First-principles data

Crystal, Symmetry, Method, Remark, Net magnetic moment [μB/atom], experimental value
C14 LaOs₂, -, DFT-HSE06, -, 0.11, -
tetragonal Heusler Rh₂FeSn, -, r²SCANh, -, 1.06, "saturation moment per atom 0.925 μB (tetragonally distorted Heusler, 4.2 K)"
Ir3Ge7-type trimolybdenum heptaantimonide, -, PBE+U, in its own antiferromagnetic order, 0.00, -
L12 ThRh₃, -, optB86b-vdW, -, 0.00, -
tetragonal Y₂Fe₁₄B, P4₂/mnm, r²SCAN0, -, 2.13, saturation moment per atom 1.8 μB
PdCrO₂ delafossite, -, HSE06+D3, in its own antiferromagnetic order, 0.00, -
CaFeSi₂O₆ hedenbergite, -, optB88-vdW, -, 0.40, -
ilmenite-type nickel titanium oxide, -, optB88-vdW, in its own antiferromagnetic order, 0.00, "saturation moment per atom 0.446 μB (in a saturating field, 1.5 K, pulsed-field magnetisation)"